DFT results

At the HSE06 level, PbZrF6 (lead hexafluorozirconate) (No. 174) shows a volume of 14.9 Å³ per atom.
According to r2SCAN, Pt3VO8 (No. 10) has a volume of 10.6 Å³ per atom.
At the r2SCAN level, SrPt3Al4 (No. 123) (nonmagnetic calculation) shows a volume of 18.8 Å³ per atom.
According to LDA, VAu3 (P4/mmm) has a volume of 15.6 Å³ per atom.
At the r2SCAN level, NaCaF3 (No. 204) shows a volume of 14.9 Å³ per atom.
According to r2SCAN, NiPt5Cu (No. 38) has a volume of 14.2 Å³ per atom.
At the r2SCAN level, K2PtIrTe4 (P-3m1) shows a volume of 28.8 Å³ per atom.
At the PBE level, ZrTa2V6 (P-3m1) shows a volume of 15.6 Å³ per atom.
At the r²SCAN+rVV10 level, La4O4Se3 (No. 38) (nonmagnetic calculation) shows a volume of 20.9 Å³ per atom. As measured, La4O4Se3 (Amm2) has a volume of 21.19 Å³/atom (diffraction).
At the PBEsol level, Ho5Tl3 (No. 193) shows a volume of 27.4 Å³ per atom.
According to PBE, Gd2S3 (Pnma) has a volume of 22.3 Å³ per atom. Experiment gives it a volume of 22.06 Å³/atom (293 K, diffraction).
According to r²SCAN+rVV10, Na6PdI8 (No. 225) has a volume of 33.7 Å³ per atom.
At the r²SCAN+rVV10 level, BaHgSe2 (Pmc21) shows a volume of 31.0 Å³ per atom. Experiment gives it a volume of 30.76 Å³/atom (153 K, diffraction).
At the r²SCANh level, γ-copper(I) bromide shows a volume of 22.8 Å³ per atom. Measurements on it find a volume of 23.09 Å³/atom (diffraction).
According to r2SCAN, MnRuAl2 (Fm-3m) has a volume of 13.6 Å³ per atom.
According to r²SCANh, Ag2TeS3 (No. 9) has a volume of 23.8 Å³ per atom. Experimentally, it has a volume of 22.90 Å³/atom (diffraction).
According to r²SCAN+U, Tl4Ba3V4O15 (No. 166) has a volume of 16.9 Å³ per atom.
According to r2SCAN, Li6BeSiN4 (I-4) has a volume of 7.9 Å³ per atom.
At the r2SCAN level, K2NiH4 (No. 139) shows a volume of 17.2 Å³ per atom.
At the r2SCAN level, FeSi (iron monosilicide) (No. 14) (nonmagnetic calculation) shows a volume of 10.6 Å³ per atom.
At the r²SCAN+rVV10 level, Cs2CuHg2O4 (P-1) shows a volume of 22.9 Å³ per atom.
According to PBE, Co3BeB4 (No. 6) has a volume of 7.6 Å³ per atom.
According to PBE, Mg2NCl (magnesium nitride chloride) (No. 166) has a volume of 14.3 Å³ per atom.
According to r2SCAN, Cu(OH)F (copper hydroxyfluoride) (No. 33) has a volume of 8.7 Å³ per atom. Experimentally, Cu(OH)F (P21/c) has a volume of 9.87 Å³/atom (diffraction).
According to r²SCAN+rVV10, Cu2S (P4212) has a volume of 16.3 Å³ per atom. Experimentally, Cu2S (P43212) has a volume of 15.02 Å³/atom (diffraction).
According to r2SCAN, LiTlO2 (No. 141) has a volume of 11.9 Å³ per atom.
At the r2SCAN level, PaOs (No. 63) shows a volume of 21.1 Å³ per atom.
At the r2SCAN level, V3Ru3Ir2 (No. 65) shows a volume of 13.6 Å³ per atom.
At the r²SCAN0 level, MgSiO2(OH)2 (No. 6) shows a volume of 7.1 Å³ per atom.
According to r2SCAN, NaHF(BF4) (No. 2) has a volume of 12.7 Å³ per atom.
According to r²SCAN+rVV10, CmHBr2 (No. 194) has a volume of 23.1 Å³ per atom.
According to r²SCAN+rVV10, CsTl4F5 (C2/m) has a volume of 22.1 Å³ per atom.